| Compound | Symmetry | System | Theory | Remark | Result | expt. |
|---|---|---|---|---|---|---|
| scandium manganese aluminum silicide Sc3Mn3Al7Si5 | P63/mmc | - | r²SCAN | - | atomic volume 14.7 Å³/atom | volume 15.24 Å³/atom (299 K, diffraction) |
| tin germanide SnGe | C2/m | start: HSE06 | G₀W₀@HSE06 with spin-orbit coupling | - | energy margin of the topological classification (G0W0) 0.27 eV; signed inversion gap at the G0W0 level (negative when bands are inverted) -0.27 eV; lasting inversion energy E_inv at the G_0W_0 level -0.27 eV | - |
| nickel gallium selenide NiGaSe2 | I-42d | double counting: fixed, bands: pbesol, kelvin: 600 | PBEsol+DMFT at 600 K with a fixed double counting | - | magnetic-ion contribution to the states at the poorer edge of the DMFT gap (0 if there is no gap or a wide band sets it) 53 % | - |
| niobium selenide Nb3Se2 | I4/mmm | - | r2SCAN+rVV10 | - | calculated VBM–CBM gap 0.00 eV | - |
| Ga2Ge2Te | I41/amd | (105) surface | r²SCAN | - | work function Φ 4.60 eV | - |
| ZrAsSe | Immm | (001) surface | r2SCAN+D4 | - | γ_surf 0.79 J/m2 | - |
| ruthenium oxide RuO3 | P21 | - | HSE06+D3 | - | total magnetic moment per atom 0.00 μ_B/atom | - |
| thorium hafnium oxide Th2HfO6 | P2/c | (111) surface | r²SCAN | - | γ_surf 1.18 J/m2 | - |
| MgB4O7 | P6122 | - | r²SCAN | - | bulk modulus 209 GPa | - |
| strontium copper oxide SrCu3O4 | Pm-3n | - | r2SCAN+U | - | net magnetization per magnetic atom after relaxation of the spin directions 0.00 μB | - |
| CuAu-ordered CuAlS2 | - | - | r²SCAN | - | total magnetic moment per atom 0.00 μ_B/atom | - |
| Cs2CuO2 | P6/mmm | - | r2SCAN+U+rVV10 | - | atomic volume 30.3 Å³/atom | Cs2CuO2 (I4/mmm): volume 23.03 Å³/atom (diffraction) |
| La2MoO6 | P-3c1 | (10-13) surface | r²SCAN | perhaps lowered by a distortion | γ_surf 0.67 J/m2 | - |
| TiTaN3 | R3c | (10-14) surface | r²SCAN | - | γ_surf 1.68 J/m2 | - |
| Hf-Zr-Mn compound HfZrMn4 | R3m | double counting: fixed, bands: r2scan, kelvin: 600 | r2SCAN+DMFT at 600 K with a fixed double counting, paramagnetic | - | band gap of the paramagnetic state from DMFT 0.0 eV; largest equal-time local moment along one axis in DMFT 2.39 μB | - |
| scandium hafnium hydride Sc6Hf2H15 | Imm2 | - | r²SCAN | - | elastic shear modulus 73 GPa; Young's modulus of elasticity 179 GPa | - |
| SrZnNiO3 | Pmmn | - | the learned potential PET-OMATPES, at its own relaxed structure and not DFT's | - | MLIP-relaxed volume 12.05 Å³/atom; E_f (MLIP energies, MLIP-relaxed geometries) -1.864 eV/atom; ML-potential decomposition energy (negative if stable, all structures relaxed with the same potential) 56 meV atom⁻¹ | - |
| Sr2ZnI6 | P-31m | - | r²SCAN | - | atomic volume 44.2 Å³/atom | - |
| CaMnSi2O6 | C2/c | - | r2SCAN+U | - | atomic volume 11.6 Å³/atom | volume 11.65 Å³/atom (diffraction) |
| ThNI | R-3m | - | vdW-DF-cx | - | formation energy from the elements -1.77 eV/atom | - |
| cobalt carbide CoC4 | C2/m | - | r2SCAN+rVV10 | - | formation energy from the elements 0.54 eV/atom | - |
| Fe2MoO6 | C222 | - | r2SCAN+U | - | atomic volume 11.5 Å³/atom | - |
| Mn3BN | Cmcm | - | r²SCAN | - | density 6.43 g/cm³; signed distance to the hull of all other phases (positive above) 157 meV atom⁻¹; cohesive energy of the solid 4.53 eV/atom; D(EF) 0.44 per eV per atom | - |
| SiTe2 | Ibam | - | r²SCAN | - | total magnetic moment per atom 0.00 μ_B/atom | - |
| iron titanium oxide Fe2Ti2O7 | Cc | - | r2SCAN+U | - | calculated VBM–CBM gap 2.50 eV | Fe2Ti2O7 (phase not stated): optical gap 2.5 eV |
| Zr3NbNi2 | Fd-3m | (111) surface, no spin | r²SCAN | perhaps lowered by a distortion | γ_surf 2.04 J/m2 | - |
| Cu4HfO4 | P4122 | - | r²SCAN | - | density 7.23 g/cm³; signed distance to the hull of all other phases (positive above) 88 meV atom⁻¹; cohesive energy of the solid 5.22 eV/atom | - |
| Mg2SnGeP4 | Pc | - | r²SCAN | - | bulk modulus 66 GPa | - |
| manganese tungsten oxide Mn2WO7 | P21/c | - | r2SCAN+U+rVV10 | - | maximum local moment m_max 2.53 μB; saturation magnetic polarisation Js 0.00 T; min(E_non-FM) − EFM -8 meV per magnetic atom | - |
| Nb-Mn compound Nb2Mn | I4/mmm | - | r²SCAN | - | formation energy from the elements 0.06 eV/atom | - |
| MgSiO2(CO3) | P21 | - | r2SCAN+rVV10 | - | density 2.89 g/cm³; signed distance to the hull of all other phases (positive above) 47 meV atom⁻¹; cohesive energy of the solid 6.08 eV/atom | - |
| zinc manganese tungsten sulfide Zn2MnWS6 | C2 | - | r2SCAN+rVV10 | - | calculated minimum direct band gap 1.05 eV | - |